Simulation summary

| compound | symmetry | case | functional | result |
|---|---|---|---|---|
| Cu2BeGeS4 | I-4, tetragonal | - | r2SCANh | calculated band gap E_g 2.1 eV |
| La3AlO6 | Cmc21, orthorhombic | pH: 7 | a Pourbaix diagram (r2SCAN, with tabulated energies of ions and oxides) | ΔG_pbx (pH 7, 1.23 V) 0.29 eV/atom; dissolved plus gaseous atom fraction on an O- and H-free basis (pH = 7, E = 1.23 V) 75 %; volume ratio of oxygen-containing solid products to the parent phase at pH 7 and 1.23 V 0.3 |